PBEsol+DMFT predicts that VNi<sub>2</sub>AgS<sub>4</sub> in P-42m has a long-time d-shell moment in the paramagnet (maximum over sites) of 0.455 μ_B and a largest instantaneous d-electron local moment of 1.764 μ_B. HSE06 gives indium at the cadmium position (In<sub>Cd</sub>) (next to 1 S, 2 Se and 1 Te) in ordered CdS<sub>0.2</sub>Se<sub>0.2</sub>Te<sub>0.6</sub> in P1 (sublattice concentration 1/15) a calculated maximum bandgap in the neighbourhood of the Fermi energy of 0.821 eV and a calculated E<sub>LUMO</sub> − E<sub>HOMO</sub> of 0.000 eV. PBEsol predicts that Sc4Rh2CuZn in R-3m has a density of states within about 0.2 eV of the Fermi energy of 0.632 states/eV per atom, an arithmetic mean of the Voigt and Reuss shear moduli of 41.47 GPa, a polycrystalline Young's modulus (Hill) of 111.5 GPa, a C<sub>11</sub> of 179.8 GPa, a C<sub>12</sub> of 92.51 GPa and a C<sub>13</sub> of 86.44 GPa. r2SCAN+D3(BJ) predicts that Sc<sub>4</sub>CN in C2/m has a calculated electronic band gap of 0.00 eV. HSE06 gives Cu<sub>2</sub>C<sub>3</sub>S<sub>3</sub> in P-1 an arithmetic mean of the Voigt and Reuss shear moduli of 22.57 GPa, a polycrystalline Young's modulus (Hill) of 59.18 GPa and a VRH Poisson's ratio of 0.311. MACE-MPA-0 (machine-learned potential) predicts that the (10-10) AlMn<sub>2</sub>O<sub>6</sub> surface in P-31m (thickness t = 16.3 Å) has a surface energy γ of 1.75 J m⁻². OFR2 predicts that germanium at the nickel position (Ge<sub>Ni</sub>) (site 2 of 2) in ScSbNi<sub>2</sub>O<sub>6</sub> in R3 (sublattice concentration 1/8) has a calculated maximum bandgap in the neighbourhood of the Fermi energy of 1.099 eV and a calculated E<sub>LUMO</sub> − E<sub>HOMO</sub> of 1.099 eV. HSE06 gives a neutral vacancy on the fluorine sublattice (V<sub>F</sub>) in CoS<sub>2</sub>O<sub>6</sub>F<sub>2</sub> in P-3 (supercell of 33 atoms) (remark: doubtful) a calculated maximum bandgap in the neighbourhood of the Fermi energy of 2.555 eV. r2SCAN+SOC predicts that PrAsTe in Pnma has a total magnetic moment per atom of 0.67 μ_B/atom. r2SCAN predicts that Mo<sub>13</sub>W<sub>2</sub> in P-1 has an a-axis length of 5.226 Å, a length of lattice vector b of 7.051 Å, a c-axis length of 7.054 Å, a ρ of 11.41 g/cm^3, an average distance from each atom to its closest neighbor of 2.726 Å and a shortest interatomic distance of 2.726 Å. r2SCAN gives Ir<sub>5</sub>Ge<sub>7</sub> in I4mm an a-axis length of 8.024 Å and a c-axis length of 6.140 Å. r2SCAN-L gives Ru<sub>3</sub>CuNi<sub>2</sub>Pt<sub>2</sub> in I4mm a density of states within about 0.4 eV of the Fermi energy of 1.447 states/eV per atom. PBEsol predicts that the (001) ZrGd<sub>2</sub>O<sub>5</sub> surface in Cmcm (thickness t = 5.4 Å) has an E<sub>vac</sub> − E<sub>VBM</sub> of 3.90 eV. r2SCAN+D3(BJ) predicts that oxygen at the nitrogen position (O<sub>N</sub>) in Zn<sub>2</sub>Mo<sub>3</sub>N in P4<sub>1</sub>32 (sublattice concentration 1/4) has a calculated E<sub>LUMO</sub> − E<sub>HOMO</sub> of 0.000 eV. HSE06+D3 predicts that Zr<sub>4</sub>O<sub>4</sub>Te<sub>3</sub>S in I4mm has an average volume per atom of 19.1 Å³ per atom. HSE06 predicts that CoTi<sub>3</sub> in Cmcm has a density of states within about 0.4 eV of the Fermi energy of 0.823 states/eV per atom. SCAN+rVV10 predicts that the (10-11) In<sub>4</sub>Rh<sub>2</sub>Ir surface in R-3m (thickness t = 3.8 Å) has a density of states within about 0.2 eV of the Fermi energy of 0.614 states/eV per atom. r2SCAN predicts that ordered In<sub>0.2</sub>Ga<sub>0.8</sub>P<sub>0.8</sub>As<sub>0.2</sub> in R3m has an average volume per atom of 21.8 Å³ per atom. PBEsol gives ordered Ba<sub>0.75</sub>Ca<sub>0.25</sub>S in Cmmm (remark: doubtful) a CBM effective mass of 0.43 m0. r2SCAN predicts that the (001) NiGe surface in P4/nmm (thickness t = 4.8 Å) (remark: doubtful) has a density of states within about 0.2 eV of the Fermi energy of 0.267 states/eV per atom. Measurements on Sn (I41/amd) find a volume of 27.06 Å³/atom (298 K, diffraction). PBEsol predicts that Sn in P4<sub>3</sub>2<sub>1</sub>2 has an average volume per atom of 29.3 Å³ per atom. r2SCAN gives the (001) Mo<sub>2</sub>Nb<sub>2</sub>TaSi<sub>10</sub> surface in Fmmm (thickness t = 11.4 Å) an electron work function of 3.77 eV. r2SCAN-L gives Rh<sub>3</sub>Cr in P6<sub>3</sub>/mmc a density of states within about 0.2 eV of the Fermi energy of 1.178 states/eV per atom, a spin polarisation near the Fermi level of 24.44 % and a maximum atom-resolved spin moment of 2.311 μ_B. PET-OMat-S (machine-learned potential) predicts that the (11-20) AlGa<sub>2</sub>Ni<sub>4</sub>Y surface in R-3m (thickness t = 10.0 Å) has a surface energy γ of 1.47 J m⁻².